DFT results

When a (001)-oriented surface of cubic RhAsTe in P213 (9.2-Å-thick slab) is calculated with vdW-DF-cx, the E_vac − E_F is 4.74 eV.

We ran PBEsol on hexagonal MoNi2 in P6/mmm and found that its DOS within ~0.2 eV of E_F is 0.861 states/eV per atom, its mean Fermi speed is 4.054 10⁵ m/s, its Voigt–Reuss–Hill shear modulus is 108.7 GPa, its Young's modulus (Voigt–Reuss–Hill average) is 286.6 GPa, its single-crystal elastic constant C11 is 445.5 GPa and its single-crystal elastic constant C12 is 209.8 GPa.

When a (010)-oriented surface of monoclinic CoCrP2 in P21/m (7.7-Å-thick slab) is calculated with LDA, the net magnetic moment μ is 0.14 μ_B/atom.

We ran r2SCAN+D3(BJ)-ATM on a P dopant on a N site (3-fold site) in monoclinic BaN3Cl in P21/m (1 out of 18) and found that its substitutional energy is 1.09 eV.

We ran r²SCAN on RuIrO4 in I41md and found that its DOS within ~0.4 eV of E_F is 0.457 states/eV per atom, its Voigt–Reuss–Hill shear modulus is 107.9 GPa, its Young's modulus (Voigt–Reuss–Hill average) is 288.2 GPa, its energy relative to the composition-weighted average of RuO2 and IrO2 in their P42/mnm forms is -12.78 meV/atom, its VRH Poisson's ratio is 0.336 and its polycrystalline longitudinal sound velocity is 6.810 km/s.

We ran LDA on a (11-20)-oriented surface of hexagonal ordered Ti2Ga0.5Al0.5N in P-6m2 (5.9-Å-thick slab) (remark: doubtful: it includes the strain energy of another functional's geometry) and found that its surface formation energy is 2.65 J/m^2.

When a (101)-oriented surface of tetragonal MnAu4Ag in P4/mmm (9.4-Å-thick slab) is calculated with r²SCAN (remark: not the ground state), the surface formation energy is 1.25 J/m^2.

We ran optB88-vdW on a neutral interstitial Li atom in trigonal Ge11Si in P31m (72 atoms per supercell) and found that its computed gap between the highest occupied and lowest unoccupied levels is 0.000 eV.

When monoclinic SrW2O6 in C2/m is calculated with r2SCAN+rVV10, the formation energy from the elements is -2.59 eV atom⁻¹.

We ran PBEsol on a (11-20)-oriented surface of trigonal CsPbTlBr6 in P312 (11.3-Å-thick slab) and found that its surface formation energy is 0.10 J/m^2.

We ran PBEsol on CdZnPb2As4 in I-4 and found that its DOS within ~0.4 eV of E_F is 0.133 states/eV per atom.

When a (110)-oriented surface of orthorhombic ordered Ba0.5Sr0.5Al in Cmcm (8.8-Å-thick slab) is calculated with PBEsol, the DOS within ~0.2 eV of E_F is 1.143 states/eV per atom.

We ran HSE06 on an As dopant on a W site in wolframite NiWO4 (12.5% As substitution) (remark: not the ground state) and found that its computed width of the largest electronic gap close to E_F is 2.639 eV, its computed gap between the highest occupied and lowest unoccupied levels is 0.377 eV, its total magnetic moment per cell is 15 μ_B and its largest atomic spin magnetic moment is 1.739 μ_B. When undoped NiWO4 (monoclinic wolframite, P2/c) is measured, the band gap is 3.0 eV (powder, 300 K, optical absorption).

When a neutral Co antisite on the Al site (site 2 of 2) in tetragonal TiCo4Al3 in I4/mmm (vs. pure elements, 32 atoms/cell) is calculated with r²SCAN, the defect formation enthalpy ΔH_f is 1.24 eV.

When an Ir dopant on a Hf site in monoclinic HfS3 in P21/m (25% Ir substitution) is calculated with HSE06+D3(BJ) (remark: doubtful), the computed width of the largest electronic gap close to E_F is 0.994 eV. Measurements on undoped HfS3 (ZrSe3 type, P21/m) find an optical gap of 2.8 eV (optical absorption).

We ran PBEsol on orthorhombic BaMg2O3 in Immm and found that its computed minimum vertical band gap is 3.305 eV.